Computed values

cubic perovskite LiBaF3 by revPBE -> total (electronic + ionic) dielectric constant 27.9 [expt.: static permittivity 11.71 (cubic)]
Ba5In4Te4S7 in Imm2 by r2SCANh -> lattice parameter a 4.404 Å, length of lattice vector b 39.444 Å, c-axis lattice parameter 7.423 Å [expt.: a = 4.376, b = 39.11, c = 7.345 Å (293 K, diffraction, on the paper's own axes)]
anosovite-type Ta3N5, r2SCAN-optimized structure by PBEsol-1/2 -> theoretical band gap 2.89 eV
pyrochlore AgSbO3 by revPBE+D3 -> ΔH_f -0.91 eV per atom
spinel MnCr2S4 in Fd-3m by HSE -> magnetization M 1.57 Bohr magnetons per atom [expt.: saturation moment per atom 0.171 μB (spinel, 1.5 K, extrapolated to zero field, magnetization)]
spinel LiTi2O4 in Fd-3m by revPBE+D3 (remark: the same as without the splitting, since it is a metal in revPBE+D3) -> highest vibrational frequency at Γ including longitudinal-transverse optical splitting 635 cm^-1
LiCa3OsO6 in R-3c by BEEF-vdW -> V/N 12.6 Å³ per atom [expt.: volume 12.17 Å³/atom (290 K, diffraction)]
paraelectric SbSI in Pnma by HSE06, corrected for spin-orbit coupling -> theoretical minimum direct energy gap 2.31 eV [expt.: smallest direct gap 1.88 eV (paraelectric, along c, 298 K, E parallel to c, absorption edge)]